## CsBi4Se7 (C2/m)
r²SCAN results
atomic volume: 34.7 Å3/atom

## ordered SrHf0.75Ti0.25O3 (Im-3m)
r2SCAN+rVV10 results
atomic volume: 13.3 Å3/atom

## Sr3Al2O6 (R-3)
HSE06 results
atomic volume: 15.4 Å3/atom

## Zn16AuSi15O48 (P1)
r²SCAN results
atomic volume: 11.2 Å3/atom

## Ti6AlSb (Pm-3)
r²SCAN results
atomic volume: 17.6 Å3/atom

## Ba2NF (R-3m)
r2SCAN+rVV10 results
atomic volume: 22.5 Å3/atom

## monoclinic niobium(IV) telluride (C2/m)
vdW-DF-cx results
atomic volume: 25.5 Å3/atom
observed: volume = 26.20 Å³/atom (diffraction)

## MnFe5Ga4 (Pmmm)
r²SCAN results
atomic volume: 12.9 Å3/atom

## Sr2NiIrO6 (I4/m)
r²SCAN results
atomic volume: 12.1 Å3/atom

## Er3NiSn2 (Pnma)
r2SCAN+rVV10 results
atomic volume: 24.2 Å3/atom

## Sr5Cr5O14 (R-3m)
r2SCAN+rVV10 results
atomic volume: 12.4 Å3/atom

## ZnGaPbBi3 (Imm2)
r2SCAN+rVV10 results
atomic volume: 34.2 Å3/atom

## stannic sulfide (I4/mcm)
r2SCAN+rVV10 results
atomic volume: 22.2 Å3/atom

## Zn16SnSi7O32 (I-4)
r2SCANh results
atomic volume: 11.5 Å3/atom

## tsumoite (bismuth monotelluride)
r2SCAN+rVV10 results
atomic volume: 35.1 Å3/atom
observed: volume = 33.89 Å³/atom (diffraction)

## Pm16TeSe7O48 (P-1)
r²SCAN results
atomic volume: 13.2 Å3/atom

## BaCaVO(PO4)2 (P21/c)
r2SCAN+U results
atomic volume: 13.1 Å3/atom
observed: volume = 13.03 Å³/atom (diffraction)

## Li2HfTeO6 (R3)
r2SCAN+rVV10 results
atomic volume: 10.5 Å3/atom

## Sr2Fe2O5 (Fmmm)
r2SCAN+U results
atomic volume: 13.7 Å3/atom
observed: Sr2Fe2O5 (Ima2): volume = 13.57 Å³/atom (diffraction)

## Ag8V7ReF48 (R-3)
r²SCAN results
atomic volume: 14.1 Å3/atom

## Al35SiAs36 (P-3m1)
r²SCAN results
atomic volume: 18.1 Å3/atom

## BaPt2Ga5 (Immm)
r²SCAN results
atomic volume: 19.9 Å3/atom

## magnesium monoxide (F-43m)
r²SCAN results
atomic volume: 11.9 Å3/atom
observed: MgO (Fm-3m): volume = 9.34 Å³/atom (300 K, diffraction)

## Ba6Al2O9 (I4/m)
r²SCAN results
atomic volume: 17.7 Å3/atom